First-principles data

compound, symmetry, system, theory, remark, result, measured
CsZn4BiAs2, P4/mmm, at 0.5 GPa, HSE06, -, cell volume per atom 25.5 A^3/atom, -
Ti, Im-3m, -, vdW-DF3-opt1, -, theoretical electronic band gap 0.00 eV, "band gap = 0 eV (β (bcc), metallic, no gap)"
CuNbTi2, #225, -, optB86b-vdW, -, DOS near EF (about ±0.2 eV) 0.944 states/eV per atom; average Fermi velocity 2.675 10⁵ m/s, -
V3MoCu4Al4, I4mm, -, r2SCAN, -, heat of formation -0.22 eV per atom, -
Br2PSbSr4, #119, P = 4 GPa, LDA, doubtful, "relative permittivity εr (electronic contribution, averaged over directions) 7.708; directionally averaged long-wavelength refractive index 2.776", -
BeLi2Sb2Zn, #115, -, PBEsol, -, cell volume per atom 19.4 A^3/atom, -
AgInMnTe3, #1, +1.5% (100) biaxial strain, PET-OMat-S (machine-learned potential), -, cell volume per atom 34.2 A^3/atom, -
Cu2LaNi, #166, fixed SrNiCu2 cell, mBEEF, -, DOS near EF (about ±0.2 eV) 0.858 states/eV per atom; average Fermi velocity 2.609 10⁵ m/s, -
LuS2, C2/m, -, PBEsol, -, ε(0) 12.2, -
Al2In4PSb5, #156, -3% (0001) biaxial strain, r2SCAN, -, out-of-plane strain normal to (0001) 1.548 %, -
ordered BeSe0.4Te0.6, #119, P = 12 GPa, GFN1-xTB (tight binding), -, cell volume per atom 17.7 A^3/atom, -
Ga2SiTe, I-42d, -2% uniaxial strain along [001], r2SCAN, -, unit-cell parameter a 5.945 Å; lattice parameter c 11.59 Å; ρ_calc 4.785 g/cm³; mean nearest-neighbour (NN) spacing 2.479 Å; distance from gallium to the closest atom in its first coordination shell 2.393 Å; distance from Ga to its farthest first-shell neighbor 2.393 Å, -
Al5Co, #123, -, r2SCAN, -, electrical resistivity at 300 K 7.1 μΩ cm, -
Al5N2Sb3, #44, -, MS2, -, theoretical electronic band gap 0.00 eV, -
ordered Mg0.25Cd0.75S, #215, -0.8% (001) biaxial strain, r2SCAN, -, lowest q = 0 optical phonon frequency ν_opt (minus sign if imaginary) 53.95 cm⁻¹, -
AuPdTi6, #200, -, LDA, -, heat of formation -0.42 eV per atom, -
MgHgS2, P-4m2, -2% uniaxial strain along [100], r2SCAN, -, cell volume per atom 24.1 A^3/atom, -
BaInAl, I4/mmm, -, vdW-DF3-opt2, -, cell volume per atom 31.0 A^3/atom, -
K2SnSrTe4, #121, +1.5% uniaxial strain parallel to [100], r2SCAN, -, cell volume per atom 37.6 A^3/atom, -
AlCrH6, #148, -, r2SCAN, -, heat of formation 0.03 eV per atom, -
strontium zinc oxide, #62, P = 8 GPa, r2SCAN+D3(BJ), -, theoretical electronic band gap 2.81 eV, "SrZnO2 (Pnma): band gap = 3.95 eV (nanostructure, optical absorption edge)"
As3CdGeIn2Sb, #8, -, r2SCAN0, doubtful, theoretical electronic band gap 0.96 eV, -
KTlH2I4, I422, -, PBEsol, -, cell volume per atom 32.4 A^3/atom, -
ordered HgS0.25Te0.75, #8, -, r2SCAN+SOC, -, cell volume per atom 32.6 A^3/atom, -